DFT-LDA predicts that CaZnBr2 [R-3m] has an average high-frequency dielectric constant of 3.548, a long-wavelength refractive index n_∞ averaged over polarisation directions of 1.884 and a linear birefringence (e-ray index minus o-ray index) of -0.105.
r2SCAN+D3(BJ) predicts that HfVSe4 [P2/m, No. 10] (remark: without LO-TO splitting) has a highest Γ-point phonon frequency of 254 cm⁻¹.
HISS gives SrAg2InGe [Imm2] a calculated electronic band gap of 0.0 eV.
PET-MAD-S 1.6+D3(BJ) (machine-learned potential) gives Cd3Hg2Te5 [R3m, No. 160] an atomic volume of 35 A^3/atom.
G0W0+BSE gives CaN2Cl2 [C2/m, No. 12] ((001)-plane biaxial strain: +0.8%) an E_opt (first bright exciton) of 7.978 eV and a refractive index at 589 nm including excitonic effects of 1.548.
AM05 gives CaY2O4 [Fd-3m] an average high-frequency dielectric constant of 3.725, a long-wavelength refractive index n_∞ averaged over polarisation directions of 1.930 and a linear birefringence (e-ray index minus o-ray index) of 0.000.
Experiment gives LaInO3 (Pnma) a volume of 13.97 Å³/atom (295 K, diffraction). SevenNet-0 (machine-learned potential) predicts that LaInO3 [P6_3/mmc, No. 194] has an atomic volume of 16 A^3/atom.
SevenNet-l3i5 (machine-learned potential) gives MgMn2NAs [Cmcm] an E_form of -0.4 eV atom⁻¹.
WC gives Cd2Sc3InO8 [R-3m, No. 166] (remark: doubtful: it includes the strain energy of another functional's geometry) an enthalpy of mixing ΔH_mix from the Fd-3m end members CdIn2O4 and CdSc2O4 of 19.76 meV/atom.
OFR2 gives L12 TiPd3 (+1.5% [111] uniaxial strain) an E_strained − E_unstrained of 2.928 meV/atom and a tension-positive uniaxial stress of 4.426 GPa.
HSE03+SOC predicts that Pb3Cd2S3Te2 [R3m, No. 160] has a calculated E_g^dir of 0.823 eV.
DFT (PBEsol) gives 10H-ZnS [P63mc] (-0.8% biaxial strain in the (0001) plane) an E_strained − E_unstrained of 1.239 meV/atom and an avg. in-plane stress (+ = tension) of -1.303 GPa.
r2SCAN meta-GGA gives HfPdCuIn [F-43m, No. 216] a C44 of 78.32 GPa, a Poisson's ratio (Hill) of 0.368, a polycrystalline longitudinal sound velocity of 4.284 km/s, an aggregate shear-wave velocity V_S of 1.958 km/s and a Θ_D (elastic) of 256.5 K.
RS-DDH predicts that Cd2GeS4 [I-4] has a calculated E_g^dir of 3.054 eV.
PBEsol+DMFT gives YRu [Pm-3m] a largest paramagnetic-state d-shell local moment at long times of 0.105 μB, a maximum short-time (τ = 0) d-shell moment of 1.438 μB and a quasiparticle mass enhancement factor m*/m_b of 1.127.
DFT (PBEsol) gives InGa3N2As2 [P3m1, No. 156] a lowest optical phonon frequency at Γ (imaginary shown as negative) of 29.40 cm⁻¹.
vdW-DF2 gives AgCu2Zn4 [I4/mmm] an atomic volume of 17 A^3/atom.
MACE-MPA-0 (machine-learned potential) gives HfZr3Mo6Cr2 [R3m, No. 160] an incompressibility of 170 GPa.
r2SCAN meta-GGA predicts that Pt4Ag [C2/m, No. 12] has a density of states within about 0.4 eV of the Fermi energy of 1.132 states/eV per atom and a maximum phonon frequency at Γ (simulation cell) of 214.3 cm⁻¹.
r2SCAN meta-GGA gives LaFe2SiP [I4mm, No. 107] an E_form of -0.7 eV atom⁻¹.
GLLB-SC predicts that BeZn3S4 [P-43m, No. 215] has an electron effective mass m* of 0.25 mₑ.
DFT (PBEsol) predicts that Ta2NbV2N5 [P3m1, No. 156] has an incompressibility of 348 GPa.
DFT (PBEsol) predicts that LiAgSO4 [I-4, No. 82] has a G_VRH of 11.60 GPa, a Young's modulus (Voigt–Reuss–Hill average) of 32.27 GPa, a C11 of 65.15 GPa, a C12 of 37.10 GPa and a C13 of 44.93 GPa.
HISS predicts that LaCoPoO6 [P312, No. 149] ((0001)-plane biaxial strain: +3%) has a calculated electronic band gap of 3.3 eV.
HSEsol gives Lu3Zn2Ga [P4/mmm] (on the lattice of Y3Zn2Ga) a calculated electronic band gap of 0.0 eV.
HSE06 hybrid DFT gives CuAl2AsSe2 [I-4m2] a lattice constant a of 3.960 Å, a unit cell dimension c of 17.04 Å, a mass per unit volume of 4.355 g/cc and an average nearest-neighbor distance of 2.433 Å.
DFT (PBEsol) predicts that La2NiC2 [I4/mmm, No. 139] (remark: without LO-TO splitting) has a highest Γ-point phonon frequency of 650 cm⁻¹.
HSE06 hybrid DFT gives LaLu3Se4F4 [Imm2] a maximum phonon frequency at Γ (simulation cell) of 468.8 cm⁻¹.
N12-SX gives GeSi2 [Imma, No. 74] (at p = 6 GPa) a calculated E_g^dir of 1.601 eV.
RS-DDH gives SbInO3 [Pna2_1, No. 33] a calculated electronic band gap of 3.9 eV.
optB88-vdW predicts that HfSn2S4Se2 [P-3m1, No. 164] has a C13 of 13.01 GPa, a C33 of 33.13 GPa, a C44 of 9.42 GPa and a Poisson's ratio (Hill) of 0.245.
HSE06 hybrid DFT gives CaSnPbTe3 [Imm2, No. 44] an enthalpy of mixing ΔH_mix from the Immm end members CaPb2Te3 and CaSn2Te3 of 1.647 meV/atom.